With WC, we obtain for hexagonal ordered CdSe0.5Te0.5 (P-6m2) a calculated bandgap energy of 0.0 eV.
With PBEsol, we obtain for monoclinic CoPdSi2 (P21) a D(E) averaged from about 0.2 eV below to about 0.2 eV above E_F of 0.428 states/eV per atom.
Calculations on hexagonal TaLiS2 (P63/mmc) with PET-MAD-S 1.6 (machine-learned potential) yield a formation energy from the elements of -1.2 eV per atom.
In the lab, ZnSiO3 (C2/c) shows a volume of 11.05 Å³/atom (diffraction). With vdW-DF-C09, we obtain for ZnSiO3 (R3m) a V/N of 10 A^3/atom.
Calculations on CdI2-type MgI2 (P-3m1) with PBE+D3(BJ) yield an effective mass of electrons of 0.47 m₀.
Calculations on cubic Li3Zn (Fm-3m) with PBE (remark: without LO-TO splitting) yield a top zone-centre optical mode of 366 cm^-1.
Calculations on Ge2TiSnO6 (I4mm) (at 6 GPa) with PBEsol yield a calculated bandgap energy of 1.4 eV.
With PBEsol, we obtain for orthorhombic V3Mn3Sn2 (Amm2) (biaxially strained by -0.8% in the (001) plane) a magnetization M of 0.4 Bohr magnetons per atom.